Computed values

Crystal & Space group & System & Functional & Result & observed \\
\hline
As1 Cs1 Mn4 Te3 & Cmcm & - & r2SCAN+rVV10 & net moment 0.00 μB per atom & - \\
Bi1 I2 Sn1 & R-3m & - & HSE06 & calculated band gap 0.60 eV & - \\
CsNiO & Cmcm & - & r2SCAN & density 4.57 g/cm³; energy above competing phases 46 meV/atom; cohesive energy 3.77 eV/atom & - \\
defect chalcopyrite HgGa$_2$S$_4$ & - & - & PBE & volume 23.7 Å³ per atom & volume 22.21 Å³/atom (diffraction) \\
Mn1 Mo2 O7 & R-3 & - & r2SCAN+U & density 3.03 g/cm³; energy above competing phases 30 meV/atom & - \\
Mo1 O5 P1 & Cc & - & r2SCAN+U & density 3.96 g/cm³ & Mo1 O5 P1 (P4/n): density 4.06 g/cm³ (single crystal, directly measured density) \\
chalcopyrite CuAlTe$_2$ & - & - & HSEsol & net moment 0.00 μB per atom & - \\
Li2PbF6 & P42/mnm & - & HSEsol & calculated least direct gap 5.72 eV; calculated band gap with spin-orbit coupling 5.71 eV; density 5.31 g/cm³; energy above competing phases 14 meV/atom & - \\
Cl6 Fe1 Mo1 & R3 & - & r2SCAN+U+rVV10 & density 3.41 g/cm³; energy above competing phases 53 meV/atom & - \\
CaMnTc2O6 & R3 & - & HSE06 & volume 11.3 Å³ per atom & - \\
Ba3 K1 Sb1 Sn1 & R3m & - & r2SCAN+rVV10 & density 4.01 g/cm³; energy above competing phases 68 meV/atom; cohesive energy 3.15 eV/atom & - \\
Al1 Cu1 P2 Se6 & P-31c & - & HSE06 & calculated band gap 1.85 eV & - \\
LiLaSiO4 & Pbcn & - & HSE06 & net moment 0.00 μB per atom & - \\
As2 Ba2 Mn1 & Ibam & - & r2SCAN & largest atomic moment 4.06 μB; magnetisation 0.00 T; lead of parallel spins over the best other order -164 meV per magnetic atom & - \\
KCN & Pmmn & - & r2SCAN & shear modulus 6 GPa; Young's modulus 16 GPa & - \\
Fe1 Na3 O8 V2 & P-3 & - & r2SCAN & net moment 0.00 μB per atom & - \\
Ca1 Mg1 O6 Te2 & R3 & - & PBE & energy of formation -1.79 eV per atom & - \\
H2 Mg1 O2 & Fdd2 & - & vdW-DF-cx & volume 7.4 Å³ per atom & H2 Mg1 O2 (P-3m1): volume 8.15 Å³/atom (diffraction) \\
Be4 Co1 Si1 & F-43m & - & r2SCAN & bulk modulus 166 GPa & - \\
Be1 Cd3 S4 & Pmn2$_1$ & - & HSE06 & calculated least direct gap 2.79 eV & - \\
Ag1 Cd1 Te2 Tl1 & Pnma & spin polarisation off & r2SCAN+rVV10 & calculated band gap 0.86 eV & - \\
Br6 Ca2 Sr1 & Pbcn & - & HSE06 & calculated least direct gap 5.89 eV & - \\
Ca3 Mn1 O4 & C2/m & - & r2SCAN+U & largest atomic moment 4.34 μB; magnetisation 0.00 T; lead of parallel spins over the best other order -3 meV per magnetic atom & - \\
S8 V7 & P-3m1 & spin polarisation off & PBE & bulk modulus 142 GPa & - \\